Computed values

A sheet of Ge3S4Se2 (on the lattice of Sn3S4Se2) was studied in PBEsol, where its calculated band-gap energy equals 0.46 eV.
Mo₄AlS₈ in F-43m (pressure: 1.5 GPa) was studied in r²SCAN, where its average volume per atom equals 17.7 Å^3/atom. Experiment gives Mo4AlS8 (F-43m) at ambient pressure a volume of 17.65 Å³/atom (diffraction).
YScGa₄N₆ in Cm was studied in GW (G0W0 from PBE), where its calculated lowest direct band-gap energy E_dir equals 3.559 eV.
InGa₃Te₄ in P3m1 was studied in PET-MAD-S 1.6+D3(BJ) (machine-learned potential), where its VRH shear modulus G equals 15.83 GPa, its E_VRH equals 38.85 GPa, its elastic stiffness constant C11 equals 69.51 GPa, its elastic stiffness constant C12 equals 19.70 GPa, its elastic stiffness constant C13 equals 9.28 GPa and its elastic stiffness constant C33 equals 26.13 GPa.
wurtzite cadmium(II) telluride in P6₃mc was studied in PBEsol, where its average volume per atom equals 34.2 Å^3/atom. When CdTe (F-43m) is measured, the volume is 34.01 Å³/atom (diffraction).
Within MEAM (force field), wurtzite AlN in P63mc (-1.5% uniaxial strain along [11-20]) is found to have an energy difference ΔE with respect to the unstrained lattice of 1.472 meV per atom and a tension-positive uniaxial stress of -3.117 GPa.
Within PBE, AlScFe2O6 in R3 (remark: doubtful) is found to have a hole effective mass mh* harmonically averaged over directions of 2.821 mₑ.
Within LDA, CoNi₄Si₁₀ in I4/mmm is found to have a DOS within ~0.4 eV of EF of 0.251 states/eV per atom.
Within PBE, TiVO₄ in Pmn2₁ (biaxial ε∥ = +1%, (001) plane) is found to have a DOS within ~0.4 eV of EF of 0.346 states/eV per atom, an electron spin polarization in an energy window around EF of 95.99 % and a max. atomic spin moment ms of 0.979 μB.
langasite-type Ba₃Ga₃Si₂NbO₁₄ (+1.8% shear, axes [1-100] and [0001]) was studied in PBEsol, where its mean distance to the closest neighbouring atom equals 1.860 angstrom, its shortest Si nearest-neighbour distance equals 1.606 angstrom and its maximum distance from Si to its first-shell neighbors equals 1.659 angstrom.
Within PBEsol, manganese monoselenide (MnSe) in P6₃/mmc (ε_[0001] = -0.5%, uniaxial) is found to have a max. atomic spin moment ms of 3.846 μB, an energy difference ΔE with respect to the unstrained lattice of 0.157 meV per atom and a tension-positive uniaxial stress of -0.501 GPa.
Within LAK, ZnInGaTe₄ in C2 (biaxial ε∥ = +1.5%, (001) plane) is found to have a hole effective mass mh* harmonically averaged over directions of 0.271 mₑ.
Cu2InAlO4 in C2/m (+0.5% biaxial strain in the (001) plane) was studied in PBEsol, where its calculated band-gap energy equals 0.89 eV.
PbSiGe₂ in Pmm2 was studied in PBEsol, where its lattice parameter a equals 4.145 angstrom, its unit cell dimension b equals 4.188 angstrom, its cell length c equals 5.988 angstrom, its density ρ equals 6.079 g/cc and its mean distance to the closest neighbouring atom equals 2.514 angstrom.
Within PET-MAD-S 1.6 (machine-learned potential), Ga2SbAs in P3m1 (+2% biaxial strain in the (0001) plane) is found to have an average volume per atom of 26.6 Å^3/atom.
SnGe₃SSe₃ in Pm was studied in LDA, where its average electron effective mass equals 0.37 mₑ.
Hf₂VN₃ in Immm (FM ordering) was studied in PBE, where its magnetic moment equals 0.22 μB per atom.
Within PET-OMat-S (machine-learned potential), half-Heusler ScPdSb in F-43m (remark: without LO-TO splitting) is found to have a highest-frequency Γ mode without LO–TO splitting of 210 cm⁻¹.
Within PW91, a sheet of VS2 (+1.2% biaxial strain in its plane) is found to have an electron spin polarization in an energy window around EF of 1.72 %, an energy difference ΔE with respect to the unstrained lattice of 2.513 meV per atom and a mean normal membrane stress (tension positive) of 1.186 N/m.
Within rev-vdW-DF2, SrSnO₂ in P4mm is found to have a calculated lowest direct band-gap energy E_dir of 1.321 eV.
Cs₂Mn₃N₂Se in P6/mmm was studied in LDA (remark: not the ground state), where its DOS within ~0.2 eV of EF equals 0.600 states/eV per atom, its electron spin polarization in an energy window around EF equals -58.61 % and its max. atomic spin moment ms equals 3.911 μB.
Mo₂SeS₃ in P3m1 ((0001) plane strained biaxially by +1.6%, remaining dimensions unchanged) was studied in HSE06@PBE, where its calculated band-gap energy equals 1.02 eV. In the lab, Mo2SeS3 (alloy, P63/mmc) shows an optical gap of 1.79 eV (1 layer, photoluminescence).
Na₂V₂CrO₇ in P-42₁m was studied in PBE+U, where its lattice parameter a equals 8.814 angstrom and its cell length c equals 5.062 angstrom.
GaBN₂ in R3m was studied in LDA (VWN), where its calculated lowest direct band-gap energy E_dir equals 3.396 eV.